{"compound": "(1 0 0) ThCr2Si2-type As₂BaPd₂ surface", "system": "4.5-Å-thick slab", "method": "DFT (PBE)", "remark": "doubtful: it includes the strain energy of another functional's geometry", "surface energy γ [J m-2]": 0.65}
{"compound": "orthorhombic ordered W₀.₂₅Mo₀.₇₅Se₂", "space_group": "Pmm2", "system": "neutral antisite selenium on the molybdenum sublattice (site 1 of 3), cell size N_atoms = 24", "method": "DFT (r2SCAN)", "remark": "doubtful: the moment doesn't fit the electron count, so bands are partly filled on this k-mesh", "total magnetic moment per cell [Bohr magnetons]": 0.625, "highest spin magnetic moment among all atomic sites [Bohr magnetons]": 0.435}
{"compound": "tetragonal ZrOS", "space_group": "P4/nmm", "system": "neutral Zr vacancy, 24-atom cell, from the pure elements", "method": "revPBE", "remark": "doubtful: it includes the strain energy of another functional's geometry", "formation energy [eV]": 9.86}
{"compound": "(101̄0) 2H-LiNbS₂ surface", "system": "14.4-Å-thick slab", "method": "revPBE", "E_vac − E_F [eV]": 4.48}
{"compound": "cubic Al₄RhRu₃", "space_group": "Im3̄m", "system": "neutral antisite aluminum on the rhodium sublattice, relative to the pure elements, supercell of 32 atoms", "method": "DFT (r2SCAN)", "remark": "doubtful", "formation energy [eV]": 1.08}
{"compound": "trigonal ordered Si₀.₅Ge₀.₂₅Sn₀.₂₅", "space_group": "P3m1", "system": "substitutional aluminum impurity at the silicon site (next to 1 Si and 3 Sn), site fraction 1/18", "method": "hybrid DFT (HSE06)", "highest spin magnetic moment among all atomic sites [Bohr magnetons]": 0.136}
{"compound": "pyrargyrite silver thioantimonite", "system": "substitutional silicon impurity at the antimony site, site fraction 1/4", "method": "DFT-LDA", "unit-cell parameter a [Å]": 10.12, "c lattice constant [Å]": 9.395, "average distance from the dopant site to its 3 nearest neighbors [Å]": 2.250, "volume change per atom [%]": -2.885}
{"compound": "orthorhombic AuGaTl", "space_group": "Imma", "method": "PET-OMAD-S (machine-learned potential)", "remark": "doubtful: the cell and its end members may not have kept one structure", "mixing energy relative to AuTl₂ and AuGa₂ in the I4/mcm structure [meV per atom]": 33.38}
{"compound": "beta-molybdenum disilicide", "system": "substitutional vanadium impurity at the molybdenum site, 16.7% V-doped", "method": "DFT (PBEsol)", "remark": "doubtful", "total magnetic moment per cell [Bohr magnetons]": 0.306, "highest spin magnetic moment among all atomic sites [Bohr magnetons]": 0.152}
{"compound": "InAlNSb", "space_group": "P3m1", "system": "(11-20) surface, 3.9 Å film", "method": "DFT (r2SCAN)", "ionization energy [eV]": 5.34}
{"compound": "NiPt", "space_group": "P-6m2", "system": "(11-20) surface, 6.7 Å film", "method": "DFT (PBEsol)", "near-Fermi-level density of states (DOS, window half-width ≈ 0.2 eV) [states/eV per atom]": 1.598, "spin polarization near E_F [%]": -49.69, "highest spin magnetic moment among all atomic sites [Bohr magnetons]": 0.830}
{"compound": "FePdNi2", "space_group": "I4/mmm", "system": "(100) surface, 5.4 Å film", "method": "DFT (PBEsol)", "surface energy γ [J m-2]": 2.39}
{"compound": "(1 0 0) monoclinic MoNb₂W₂ surface", "space_group": "C2/m", "system": "13.2-Å-thick slab", "method": "PET-MAD-S 1.6 (machine-learned potential)", "surface energy γ [J m-2]": 3.41}
{"compound": "monoclinic AlGa₂O₆Sc", "space_group": "Cm", "system": "neutral vacancy on the oxygen sublattice (next to 1 Ga), cell size N_atoms = 30", "method": "DFT (PBE)", "maximum host-atom displacement [Å]": 0.476}
{"compound": "monoclinic N₄Si₂Sn", "space_group": "Pm", "method": "DFT (PBEsol)", "remark": "doubtful", "hole conductivity effective mass (directional harmonic mean) [m_e]": 3.051}
{"compound": "Ni3Cu3Al2", "space_group": "R-3m", "system": "(11-20) surface, 8.1 Å film", "method": "MACE-MPA-0 (machine-learned potential)", "surface energy γ [J m-2]": 1.68}
{"compound": "(1 1 0) NaCl-type strontium selenide surface", "system": "8.8-Å-thick slab", "method": "DFT (r2SCAN)", "EA [eV]": 1.91, "measured": "SrSe (Fm-3m): electron affinity = 1.77 eV (temperature dependence of conductivity and thermionic emission)"}
{"compound": "(1 1 1) cubic ruthenium surface", "space_group": "Fm3̄m", "system": "11.0-Å-thick slab", "method": "DFT (PBE)", "average nearest-neighbor distance [Å]": 2.627, "film thickness (nucleus to nucleus) [Å]": 8.639, "shortest interatomic contact [Å]": 2.611}
{"compound": "HfSnTe₄", "system": "two-dimensional (2D) nanosheet", "method": "DFT-LDA", "E_vac − E_F [eV]": 5.35}
{"compound": "hexagonal AlNiY", "space_group": "P6̄2m", "method": "WC", "near-Fermi-level density of states (DOS, window half-width ≈ 0.2 eV) [states/eV per atom]": 0.775}
{"compound": "orthorhombic ordered Hf₀.₇₅Zr₀.₂₅N", "space_group": "Imm2", "system": "substitutional lead impurity at the hafnium site (site 1 of 2), 8.33% Pb-doped", "method": "DFT (r2SCAN)", "near-Fermi-level density of states (DOS, window half-width ≈ 0.4 eV) [states/eV per atom]": 0.237}
{"compound": "BiIr2NbS8", "space_group": "Pmn21", "system": "sheet, 2 layers", "method": "DFT-LDA", "remark": "doubtful", "ionization energy [eV]": 5.83}
{"compound": "Ga2SeS", "system": "sheet", "method": "DFT (PBE)", "calculated band gap [eV]": 2.34}
{"compound": "PtCuSn2", "space_group": "Pnnm", "system": "(010) surface, 10.5 Å film", "method": "DFT-LDA", "near-Fermi-level density of states (DOS, window half-width ≈ 0.2 eV) [states/eV per atom]": 0.568}
{"compound": "rhombohedral ordered AlAs₀.₅Sb₀.₅", "space_group": "R3m", "system": "neutral vacancy on the aluminum sublattice (next to 1 As and 3 Sb), cell size N_atoms = 28", "method": "DFT (r2SCAN)", "mean outward NN displacement Δr around the defect [Å]": -0.293, "maximum host-atom displacement [Å]": 0.359}
{"compound": "(0 1 0) monoclinic O₇Sc₂SiTi surface", "space_group": "Cm", "system": "4.4-Å-thick slab", "method": "MACE-MPA-0 (machine-learned potential)", "surface energy γ [J m-2]": 1.42}
{"compound": "Al₃Ga₂InTe₆", "system": "neutral vacancy on the gallium sublattice in a sheet, cell size N_atoms = 36", "method": "DFT (PBE)", "total magnetic moment per cell [Bohr magnetons]": 0.993, "highest spin magnetic moment among all atomic sites [Bohr magnetons]": 0.085}
{"compound": "MnNb₂", "system": "thin film exposing the (0001) face, approximately 11 Å thick, {111} in cubic notation, with tantalum replacing the outermost niobium", "method": "DFT (PBE)", "average nearest-neighbor distance [Å]": 2.637, "thickness t measured between outermost atomic centres [Å]": 10.02, "distance from a substituent to the closest unsubstituted atom of the slab [Å]": 2.679}
{"compound": "monoclinic As₂Ga₃O₁₂P", "space_group": "C2", "method": "DFT (r2SCAN)", "average electron effective mass [m_e]": 0.49}
{"compound": "HfSn2SSe5", "space_group": "Cm", "system": "sheet, 2 layers", "method": "rev-vdW-DF2", "EA [eV]": 5.78}
{"compound": "(0 1 0) monoclinic Na₆Sn₂Zn surface", "space_group": "C2/m", "system": "5.4-Å-thick slab", "method": "DFT-LDA", "E_vac − E_F [eV]": 2.50}
{"compound": "cubic aluminum hydride", "space_group": "Fd3̄m", "system": "neutral vacancy on the hydrogen sublattice, cell size N_atoms = 64", "method": "r²SCAN+D3(BJ)", "remark": "doubtful", "total magnetic moment per cell [Bohr magnetons]": 1}